DFT results

## Li6CoB4O10 [P-1]
r²SCAN results
magnetization M: 0.14 μB per atom

## BaCr3O6 [C2/m]
PBE+U results
magnetization M: 0.80 μB per atom

## MnCo3 [P4/mmm, #123], (001)-plane biaxial strain: +2%
r2SCAN+rVV10 results
magnetization M: 2.25 μB per atom
experimental value: unstrained Co0.75Mn0.25 (alloy, Fm-3m): saturation moment per atom 0.5 μB (magnetisation)

## hcp nickel
r²SCAN results
remark: doubtful
magnetization M: 0.75 μB per atom
experimental value: Ni (Fm-3m): saturation moment per atom 0.616 μB (extrapolated to 0 K)

## MnCoPtNi5 [Pmmm, #47], (001)-plane biaxial strain: -0.5%
GGA-PBE results
magnetization M: 1.05 μB per atom

## AuMn [Pm-3m, #221]
r²SCAN results
remark: not the ground state
magnetization M: 2.16 μB per atom

## LiCrC2O6 [R32]
GGA-PBE results
magnetization M: 0.30 μB per atom

## CaCu5-type LaCo5 [P6/mmm]
revTPSS results
magnetization M: 1.22 μB per atom
experimental value: saturation moment per atom 1.18 μB (CaCu5 type, 4.2 K)

## NiAs-type FeS [P63/mmc], on the lattice of FeSe
GGA-PBE results
magnetization M: 1.49 μB per atom

## Fe2CoPt2Ru3 [Pmm2, #25]
PW91 results
magnetization M: 0.74 μB per atom

## CuSO4 [F-43m]
WC results
magnetization M: 0.17 μB per atom

## Sr2RuSnO6 [C2/m, #12], -1% uniaxial strain parallel to [100]
GGA-PBEsol results
magnetization M: 0.20 μB per atom